crystal & space group & system & method & remark & result & lab value \\
\hline
BiCdLi2MgSb & Pmm2 & +5.4% shear deformation between [001] and [100] & r2SCAN & - & lowest optical-branch frequency at the BZ center (negative for an imaginary mode) 50.81 cm^-1 & - \\
CdCl6K2Sr & Fm-3m & - & MACE-MPA-0 (machine-learned potential) & - & E_f -1.92 eV/atom & - \\
Sb2Se2Te & R-3m & - & r2SCAN+rVV10 & - & lowest optical-branch frequency at the BZ center (negative for an imaginary mode) 48.17 cm^-1 & - \\
Se2Ta & R-3m & - & r2SCAN+D3(BJ) & - & atomic volume 22.4 Å3/atom & Se2Ta (P63/mmc): volume 21.75 Å³/atom (diffraction) \\
AlAs4BIn2 & Amm2 & - & r2SCAN & - & atomic volume 23.0 Å3/atom & - \\
CoMo3Rh2 & P-6m2 & pressure: 4 GPa & r2SCAN & - & atomic volume 13.9 Å3/atom & - \\
V4ZnGeC2 & P-6m2 & - & PET-OMAD-S (machine-learned potential) & - & atomic volume 11.5 Å3/atom & - \\
Cu2O3SSc2 & Cm & - & GW (G0W0 from HSE06) & - & computed direct gap E_g,dir 3.110 eV & - \\
ordered Zn0.5Hg0.5TiO3 & R3 & under uniaxial strain of +1.2% in the [0001] direction & r2SCAN & - & a-axis length 5.191 Å; c-axis length 14.52 Å; ρ 6.731 g cm⁻³; avg. NN distance r_NN 1.935 Å; distance from titanium to the closest atom in its first coordination shell 1.879 Å; longest Ti–X distance (X = first-shell neighbor) 2.094 Å & - \\
AlCuNbNi & P-6m2 & - & optB88-vdW & - & near-Fermi-level density of states (DOS, window half-width ≈ 0.2 eV) 0.497 states/eV per atom & - \\
As2SSc3 & Immm & - & MS0 & - & atomic volume 19.8 Å3/atom & - \\
ordered In0.5Ga0.5As0.75Sb0.25 & P3m1 & under uniaxial strain of +1.6% in the [1-100] direction & PBEsol & without LO-TO splitting & highest-frequency Γ mode without LO–TO splitting 244 cm^-1 & - \\
La2O6PbTi & P21/c & - & HSE06 & - & mean distance d_avg of the 6 nearest atoms from the Pb site 2.508 Å & - \\
PPt5Ti & P4/mmm & at the lattice parameters of ScPt5P & optB88-vdW & - & near-Fermi-level density of states (DOS, window half-width ≈ 0.2 eV) 0.651 states/eV per atom & - \\
Ga2LuTe6Y & Cm & - & PET-MAD-S 1.6+D3(BJ) (machine-learned potential) & - & E_f -0.99 eV/atom & - \\
AuBiO8W2 & P-1 & - & rVV10 & - & average electron effective mass 1.17 mₑ & - \\
AgAuCuSbSe4 & P222 & at the lattice parameters of AgAuCuSbTe4 & PBEsol & - & lowest optical-branch frequency at the BZ center (negative for an imaginary mode) -26.14 cm^-1 & - \\
Al4N3P & P-43m & +0.75% biaxial strain in the (001) plane & r2SCAN & - & ρ 2.966 g cm⁻³; avg. NN distance r_NN 1.995 Å; distance from phosphorus to the closest atom in its first coordination shell 2.198 Å; longest P–X distance (X = first-shell neighbor) 2.198 Å; relative change in the (001) interplanar spacing -0.763 % & - \\
O8SbV2Y & I-4m2 & - & HSE06 & - & E_f -2.51 eV/atom & - \\
CrSe2 & R-3m & - & LDA & - & total magnetic moment per atom 0.72 μB/atom & - \\
BrK2NaO & P4/mmm & - & MACE-MPA-0 (machine-learned potential) & - & K_0 26 GPa & - \\
Fe3Ni3Sb2As & P-6 & - & SevenNet-0 (machine-learned potential) & not the ground state & E_f -0.03 eV/atom & - \\
PbSiSn8 & I-4 & - & LDA & - & K_0 48 GPa & - \\
Br3Cl3CsIn2Y & P1 & - & PBEsol & - & average electron effective mass 0.87 mₑ & - \\
Br6LuRbZn & P312 & - & r2SCAN+D3(BJ)+SOC & - & atomic volume 34.6 Å3/atom & - \\
cubic double perovskite AlO6Sr2Ta & - & - & HSE06 & - & atomic volume 11.8 Å3/atom & - \\
SrCaGe2 & Amm2 & - & r2SCAN & - & computed VBM–CBM gap 0.00 eV & - \\
AuHf4Ir & P4/mmm & under uniaxial strain of +3% in the [001] direction & PBEsol & - & lowest optical-branch frequency at the BZ center (negative for an imaginary mode) 63.92 cm^-1 & - \\
Ba2MnSe6Ti & P-3m1 & ε_biax = +0.75% in the (0001) plane & LDA & not the ground state & total magnetic moment per atom 0.28 μB/atom & - \\
LaSSeY & Cm & - & r2SCAN+SOC & - & atomic volume 24.7 Å3/atom & - \\
La2IrNi2 & Immm & - & HSE06 & - & E_f -0.46 eV/atom & - \\
ordered SnS0.4Se0.4Te0.2 & R3m & ε_biax = -1.2% in the (10-10) plane & r2SCAN+rVV10 & doubtful: the cell's symmetry or starting geometry may have kept it from a lower structure & computed VBM–CBM gap 0.00 eV & - \\